Simulation summary

Formula	Symmetry	Case	Functional	Result	experimental value
Hf₂ZrPb₃O₉	P4/mmm	constrained to the Ba₃ZrHf₂O₉ lattice	DFT (PBEsol)	mean distance to the closest neighbouring atom 2.252 angstrom; mean Pb-site bond distance (CN = 12) 2.945 angstrom	-
molybdenum mononitride (MoN)	P6₃/mmc	-	r2SCAN+D3(BJ)	V/N 10 Å³/atom	MoN (P63mc): volume 10.01 Å³/atom (diffraction)